compound, symmetry, case, method, remark, result, observed
PdCuSi2 (palladium copper silicide), P4/mmm, -, optB88-vdW, -, electronic density of states near the Fermi level (within about 0.2 eV) 0.389 states/eV per atom, -
Cu, Fm-3m, +1.8% shear strain between [001] and [110], vdW-DF2, -, electronic density of states near the Fermi level (within about 0.2 eV) 0.295 states/eV per atom; average Fermi velocity 11.59 10⁵ m/s; unscreened plasma energy averaged over polarisation directions 9.037 eV; ρ_0λ averaged over transport directions 7.071 10⁻¹⁶ Ω m²; strain energy per atom 0.986 meV/atom; τ 1.301 GPa, unstrained Cu (Fm-3m): plasma energy = 8.7 eV (Drude fit with constant interband permittivity)
Zr-Nb-Al compound ZrNb2Al, P4/mmm, -, DFT-PBEsol, -, electronic density of states near the Fermi level (within about 0.2 eV) 0.960 states/eV per atom; G_VRH 60.39 GPa; polycrystalline Young's modulus (Hill) 157.4 GPa; second-order elastic constant C11 187.4 GPa; second-order elastic constant C12 127.0 GPa; second-order elastic constant C13 84.45 GPa, -
niggliite (PtSn), -, (0001)-plane biaxial strain: -1.5%, HISS, -, electronic density of states near the Fermi level (within about 0.2 eV) 0.279 states/eV per atom; average Fermi velocity 13.32 10⁵ m/s; strain energy per atom 8.207 meV/atom; mean in-plane normal stress in the tension-positive convention -4.233 GPa, -
Ti-Pd compound Ti3Pd5, P4/mmm, "+3% equibiaxial strain in (001), other strain components zero", DFT-PBEsol, -, electronic density of states near the Fermi level (within about 0.2 eV) 0.667 states/eV per atom; strain energy per atom 31.46 meV/atom; mean in-plane normal stress in the tension-positive convention 10.38 GPa, -
InCu2Sb (indium copper antimonide), R-3m, -, MS0, -, electronic density of states near the Fermi level (within about 0.2 eV) 0.366 states/eV per atom; average Fermi velocity 11.61 10⁵ m/s, -
LaAlGe (lanthanum aluminum germanide), P-6m2, -, DFT-PBEsol, -, electronic density of states near the Fermi level (within about 0.2 eV) 0.197 states/eV per atom, -
La2InFeO6 (lanthanum indium iron oxide), R-3, keeping the La2GaFeO6 lattice, optB88-vdW+SOC, -, electronic density of states near the Fermi level (within about 0.2 eV) 0.613 states/eV per atom; maximum local spin moment 0.899 μB; largest orbital moment magnitude on any atom 0.192 μB, -
Hf3ZrC2N2, P-6m2, -, DFT-HSE06, -, electronic density of states near the Fermi level (within about 0.2 eV) 0.200 states/eV per atom, -
Mo-Pt-Au compound MoPt2Au, P4/mmm, keeping the MoPt2Cu lattice, DFT-r2SCAN, -, electronic density of states near the Fermi level (within about 0.2 eV) 0.489 states/eV per atom; average Fermi velocity 5.636 10⁵ m/s, -
Zr-Au-Cd compound ZrAuCd4, P6/mmm, keeping the ZrAuZn4 lattice, DFT-PBEsol, -, electronic density of states near the Fermi level (within about 0.2 eV) 0.388 states/eV per atom, -
Zn-Ga compound Zn3Ga5, R-3m, -, LAK, -, electronic density of states near the Fermi level (within about 0.2 eV) 0.296 states/eV per atom, -
HfZr3Ge2N2, P3m1, keeping the HfZr3Sn2N2 lattice, DFT-r2SCAN, -, electronic density of states near the Fermi level (within about 0.2 eV) 0.410 states/eV per atom, -
Ba2TiFeO6 (barium titanium iron oxide), Fm-3m, -, DFT-r2SCAN, -, electronic density of states near the Fermi level (within about 0.2 eV) 0.149 states/eV per atom; spin polarisation of the electronic states near the Fermi level 99.86 %; maximum local spin moment 3.465 μB, -
WPd3In2, P4/mmm, -, SCAN+rVV10, -, electronic density of states near the Fermi level (within about 0.2 eV) 0.511 states/eV per atom, -
Li-Pd compound Li5Pd, P-62m, -, HSE03, -, electronic density of states near the Fermi level (within about 0.2 eV) 0.312 states/eV per atom, -
Hf2ZrS4Te2, P3m1, under an applied pressure of 1 GPa, HSE03, -, electronic density of states near the Fermi level (within about 0.2 eV) 0.169 states/eV per atom, -
W-Ir-Co compound W2IrCo, P4/mmm, keeping the W2IrRh lattice, BEEF-vdW, -, electronic density of states near the Fermi level (within about 0.2 eV) 0.680 states/eV per atom; average Fermi velocity 4.578 10⁵ m/s; unscreened plasma energy averaged over polarisation directions 5.731 eV; in-plane Drude plasma frequency 6.172 eV; Drude plasma frequency for light polarized along c 4.729 eV; ρ_0λ averaged over transport directions 8.988 10⁻¹⁶ Ω m², -
rock-salt titanium mononitride, -, (111)-plane biaxial strain: +1.2%, r2SCAN-L, -, electronic density of states near the Fermi level (within about 0.2 eV) 0.447 states/eV per atom; average Fermi velocity 6.635 10⁵ m/s; strain energy per atom 4.573 meV/atom; mean in-plane normal stress in the tension-positive convention 6.662 GPa, -
CrCuTe4, P2/m, +3% biaxial strain in the (100) plane, DFT-HSE06, -, electronic density of states near the Fermi level (within about 0.2 eV) 0.171 states/eV per atom; spin polarisation of the electronic states near the Fermi level 47.68 %; maximum local spin moment 3.481 μB; strain energy per atom 11.62 meV/atom; mean in-plane normal stress in the tension-positive convention 2.193 GPa, -
α-ThSi2-type lanthanum digermanide, -, -, AM05, -, electronic density of states near the Fermi level (within about 0.2 eV) 0.377 states/eV per atom, -
Ra2YMoO6, Fm-3m, +0.75% biaxial strain in the (001) plane, GAM, -, electronic density of states near the Fermi level (within about 0.2 eV) 0.465 states/eV per atom; strain energy per atom 1.104 meV/atom; mean in-plane normal stress in the tension-positive convention 1.818 GPa, -
Mg-Zn compound Mg7Zn, Fm-3m, -, DFT-r2SCAN, "doubtful: the k-mesh, or the interpolation on it, may be too coarse", electronic density of states near the Fermi level (within about 0.2 eV) 0.433 states/eV per atom, -
Au-Ag-Pd-In compound Au2AgPdIn2, P-4m2, -, DFT-HSE06, -, electronic density of states near the Fermi level (within about 0.2 eV) 0.319 states/eV per atom; second-order elastic constant C11 84.23 GPa; second-order elastic constant C12 90.56 GPa; second-order elastic constant C13 75.89 GPa; second-order elastic constant C33 120.1 GPa; second-order elastic constant C44 29.23 GPa, -
Au-Ag compound Au3Ag2, C2/m, (001)-plane biaxial strain: -1.2%, DFT-PBEsol, -, electronic density of states near the Fermi level (within about 0.2 eV) 0.273 states/eV per atom; strain energy per atom 1.948 meV/atom; mean in-plane normal stress in the tension-positive convention -1.483 GPa, -
IrC (iridium carbide), P6_3/mmc, keeping the IrB lattice, DFT-HSE06, -, electronic density of states near the Fermi level (within about 0.2 eV) 0.613 states/eV per atom, -
Ti2RhPtGa2, P-6m2, +1.6% biaxial strain in the (0001) plane, DFT-HSE06, -, electronic density of states near the Fermi level (within about 0.2 eV) 0.327 states/eV per atom; strain energy per atom 8.212 meV/atom; mean in-plane normal stress in the tension-positive convention 5.817 GPa, -
HfTiSi (hafnium titanium silicide), P4/nmm, -, r2SCAN+SOC, -, electronic density of states near the Fermi level (within about 0.2 eV) 0.777 states/eV per atom; ΔE (vs. P-62m phase) 27.05 meV/atom, -
Ag-Au-Sn compound AgAuSn8, C222, (100)-plane biaxial strain: -1%, BEEF-vdW, doubtful: it relaxed to a cell whose proportions differ from the given one's by over 8%, electronic density of states near the Fermi level (within about 0.2 eV) 0.497 states/eV per atom; strain energy per atom 1.168 meV/atom; mean in-plane normal stress in the tension-positive convention -0.438 GPa, -
Ba-Mg-Ag compound BaMgAg, P4/nmm, -, DFT (LDA), "doubtful: the average over energy may be far from the value at the Fermi level itself, and can even change the other way", electronic density of states near the Fermi level (within about 0.2 eV) 0.809 states/eV per atom, -
fcc iridium, -, (111)-plane biaxial strain: +0.8%, DFT-PBEsol, -, electronic density of states near the Fermi level (within about 0.2 eV) 0.933 states/eV per atom; average Fermi velocity 7.755 10⁵ m/s; unscreened plasma energy averaged over polarisation directions 10.62 eV; in-plane Drude plasma frequency 10.62 eV; Drude plasma frequency for light polarized along c 10.61 eV; ρ_0λ averaged over transport directions 3.719 10⁻¹⁶ Ω m², "Ir (Fm-3m): product of resistivity and mean free path = 3.8 10⁻¹⁶ Ω m² (film, 295 K, by Fuchs' model, Fuchs-Sondheimer fit of resistivity against thickness)"
Al-Pt-In compound AlPt2In, Cmcm, -, DFT-HSE06, -, electronic density of states near the Fermi level (within about 0.2 eV) 0.243 states/eV per atom, -